Q: What does GGA-PBEsol give for rhombohedral GaMnO$_6$V$_2$ (R3)?
A: The density ρ is 5.390 g/cc, the average distance from each atom to its closest neighbor is 1.934 Å, the cell length a is 5.048 Å, the cell parameter along the c axis is 13.51 Å, the average distance from Mn to its 6 nearest neighbors is 2.087 Å and the average distance from Ga to its 6 nearest neighbors is 2.015 Å.

Q: What does r²SCAN+rVV10 give for CSZr$_2$ MAX phase?
A: The electronic DOS in a window of about ±0.4 eV centered on the Fermi energy is 0.221 states/eV per atom.

Task: estimate the MACE-MPA-0 (machine-learned potential) result for monoclinic AgGeNaS$_3$ (P2$_1$).
Answer: Debye characteristic temperature from elastic data 196.2 K

Task: estimate the PW91 result for the (11$\bar{2}$0) hexagonal IrRu surface (P$\bar{6}$m2) (9.5 Å thick) (remark: doubtful: it includes the strain energy of another functional's geometry).
Answer: surface energy σ 3.51 J/m2

Q: What does GGA-PBEsol give for a Sb dopant on a Pb site (SbPb) in rhombohedral ordered PbS$_{0.5}$Se$_{0.5}$ (R$\bar{3}$m) (biaxially strained by +1.5% in the (0001) plane ({111} in cubic notation), substituted fraction 1/14) (remark: doubtful)?
A: The energy of substitution is 0.73 eV.

Task: estimate the CHGNet 0.3.0 (machine-learned potential) result for the (100) FeB-type SiTi surface (Pnma) (12.9 Å thick).
Answer: surface energy σ 1.56 J/m2

Task: estimate the PW91 result for demicheleite-(I) (BiIS) (Pnma) (remark: doubtful: it includes the strain energy of another functional's geometry).
Answer: ΔE$_f$ -0.48 eV per atom
Experiment gives it a formation enthalpy of -121.2 kJ/mol (powder, 298 K, EMF with an ionic-liquid electrolyte).

Q: What does GGA-PBE give for cubic Al$_2$CoFe (Fm$\bar{3}$m)?
A: The cell length a is 5.719 Å, the density ρ is 5.992 g/cc, the average distance from each atom to its closest neighbor is 2.476 Å and the average distance from Co to its 8 nearest neighbors is 2.476 Å.

Q: What does GGA-PBEsol give for a neutral vacant Ge site (VGe) in a sheet of ordered Sn$_{0.5}$Ge$_{0.5}$C (calculated in a cell of 32 atoms) (remark: doubtful)?
A: The total spin magnetic moment of the cell is 4 μB.

Task: estimate the GGA-PBEsol result for the (010) orthorhombic Si$_4$TiV surface (Amm2) (5.2 Å thick).
Answer: electronic DOS in a window of about ±0.2 eV centered on the Fermi energy 0.728 states/eV per atom

Q: What does PBE+D3(BJ) give for an ultrathin sheet of monoclinic Hf$_2$Se$_5$TeZr (Cm) (N = 2 layers)?
A: The average distance from each atom to its closest neighbor is 2.684 Å, the separation of the outermost nuclei along the surface normal is 9.705 Å and the mean interlayer d-spacing is 6.226 Å.

Q: What does PBE+D3(BJ) give for an ultrathin sheet of orthorhombic Te$_2$W (Pmn2$_1$) (N = 3 layers)?
A: The work function Φ is 4.35 eV.
Experiment gives Te2W (Pmn21) a work function of 4.9 eV ((001) face, laser ARPES).

Q: What does GGA-PBEsol give for orthorhombic CoNiRu$_2$ (Pmmm)?
A: The electronic DOS in a window of about ±0.2 eV centered on the Fermi energy is 1.251 states/eV per atom, the average Fermi velocity is 3.595 10⁵ m/s, the electron spin polarization in an energy window around E$_F$ is -7.41 %, the G$_{Hill}$ is 152.1 GPa, the Young's modulus E in the Hill approximation is 388.6 GPa and the maximum atom-resolved spin moment is 0.978 μB.

Task: estimate the revPBE+D3(BJ) result for a (110)-oriented surface of cubic diamond (C) (H-terminated 10.1 Å slab).
Answer: electron affinity 0.94 eV

Task: estimate the r²SCAN result for FeB-type NiY (Pnma).
Answer: cell length a 7.185 Å, cell length b 4.073 Å and cell parameter along the c axis 5.490 Å
Experiment gives it a = 7.156, b = 4.124, c = 5.515 Å (diffraction, on the paper's own axes).

Task: estimate the GGA-PBEsol result for a neutral In-on-As antisite (site 5 of 6) in In5AlAs6 (P1) (24-atom cell).
Answer: calculated gap between the highest occupied and lowest unoccupied levels 0.000 eV

Task: estimate the GGA-PBE result for the (110) HP3-S$_2$Si surface (13.4 Å thick).
Answer: surface energy σ 0.56 J/m2

Q: What does GGA-PBEsol give for triclinic MnReSb$_8$ (P1)?
A: The average volume per atom is 25.6 A^3/atom.

Q: What does SevenNet-l3i5 (machine-learned potential) give for the (110) chalcopyrite CuGaSe$_2$ surface (I$\bar{4}$2d) (8.0 Å thick)?
A: The surface energy σ is 0.35 J/m2.

Q: What does r²SCAN+rVV10 give for B2 AlCo?
A: The average volume per atom is 11.2 A^3/atom.

Task: estimate the GGA-PBE result for RbNaTiF6 (F-43m).
Answer: cell length a 8.505 Å, density ρ 2.918 g/cc, average distance from each atom to its closest neighbor 2.068 Å and closest atom–atom distance 1.891 Å

Q: What does DFT-LDA give for tetragonal ordered AlAs$_{0.5}$Sb$_{0.5}$ (P$\bar{4}$m2)?
A: The calculated bandgap energy is 0.97 eV.

Task: estimate the HSE result for triclinic C$_2$Ge$_7$Mg$_7$N$_{12}$ (P$\bar{1}$) (closely spaced dopants).
Answer: calculated gap between the highest occupied and lowest unoccupied levels 1.828 eV

Q: What does PW91 give for the (110) CdTe surface (7.0 Å thick)?
A: The electron affinity is 3.73 eV.
Experimentally, CdTe (cubic, F-43m) has an electron affinity of 4.28 eV.